Compound & Space group & Case & Theory & Remark & Result & lab value \\
\hline
rhombohedral H$_{6}$O$_{2}$ICl & R3m, #160 & ε$_{biax}$ = -1% in the (0001) plane & optB88-vdW & doubtful: it relaxed to a cell whose proportions differ from the given one's by over 8% & calculated band gap 4.85 eV & - \\
monoclinic Mg$_{8}$NiRh$_{3}$ & C2/m, #12 & - & DFT-r2SCAN & - & volume 16.9 Å³/atom & - \\
cubic Hf$_{3}$SnH & Pm-3m, #221 & - & DFT (LDA) & - & density of states within about 0.2 eV of the Fermi level 0.938 states/eV per atom & - \\
tetragonal Ta$_{5}$Hg & P4/mmm, #123 & at the lattice parameters of Zr$_{5}$Hg & MACE-MPA-0 (machine-learned potential) & without LO-TO splitting & highest zone-center phonon 143 cm-1 & - \\
tetragonal Sc$_{3}$Co$_{2}$Ni & P4/mmm, #123 & - & DFT (LDA) & - & magnetic moment 0.05 μB/atom & - \\
tetragonal LuScTi$_{4}$Co$_{6}$ & I4/mmm, #139 & - & rMS-RPBEl & doubtful: it includes the strain energy of another functional's geometry & formation energy -0.44 eV/atom & - \\
Li2Ca2PAs & P-6m2 & - & DFT-r2SCAN & - & electron effective mass 0.50 m_e & - \\
tetragonal CsRbLi$_{2}$Te$_{2}$ & P4mm, #99 & - & GW (G₀W₀@HSE06) & - & calculated band gap 3.85 eV & - \\
hexagonal MgCd$_{2}$Se$_{3}$ & P6$_{3}$mc, #186 & - & DFT-r2SCAN & - & volume 28.0 Å³/atom & - \\
trigonal BaPBiO$_{6}$ & P312, #149 & - & r²SCAN+D3(BJ)-ATM & without LO-TO splitting & highest zone-center phonon 717 cm-1 & - \\
hexagonal SrO & P6$_{3}$/mmc, #194 & - & DFT-r2SCAN & - & volume 17.0 Å³/atom & SrO (Fm-3m): volume = 17.19 Å³/atom (298 K, diffraction) \\
cubic AgBC$_{4}$N$_{4}$ & P-43m, #215 & -3% strain along the [001] axis, no transverse cell relaxation & HISS & - & calculated band gap 6.57 eV & - \\